Calculated properties

compound, space group, case, method, result, expt.
CsKNaAs, "P-3m1, trigonal", -, DFT (PBEsol), conduction-band effective mass 0.12 m_e, -
MnP-type palladium monosilicide, -, -1.2% biaxial strain in the (100) plane, r2SCAN-L, average volume per atom 14.8 Å^3/atom, unstrained PdSi (Pnma): volume 14.65 Å³/atom (diffraction)
LiCuAl2Se4, I-4, -, PBEsol+D3(BJ)+SOC, calculated minimum direct band gap 1.625 eV, -
Cu2ZnSnS2Te2, Fmm2, -, MACE-MPA-0 (machine-learned potential), average volume per atom 24.8 Å^3/atom, -
LuScCu2O2Te2, P4mm, -, SevenNet-l3i5 (machine-learned potential), lowest optical phonon frequency at Γ (imaginary shown as negative) 26.12 cm^-1, -
NiCuAl, "Imm2, orthorhombic", on the lattice of PtCuAl, HSE06 hybrid DFT, D(E) averaged from about 0.2 eV below to about 0.2 eV above EF 0.331 states/eV per atom; Fermi velocity averaged over the Fermi surface 8.719 10⁵ m/s, -
MoAs2, P-6m2, -, r2SCAN meta-GGA, unit-cell parameter a 3.474 Å; lattice parameter c 5.462 Å; calculated density 7.150 g/cm^3; ⟨dNN⟩ 2.456 Å; average distance d_avg from As to the 4 nearest atoms 2.493 Å, -
Ga3BP4, "P-4m2, tetragonal", +0.75% biaxial strain in the (001) plane, r2SCAN meta-GGA, average volume per atom 18.1 Å^3/atom, -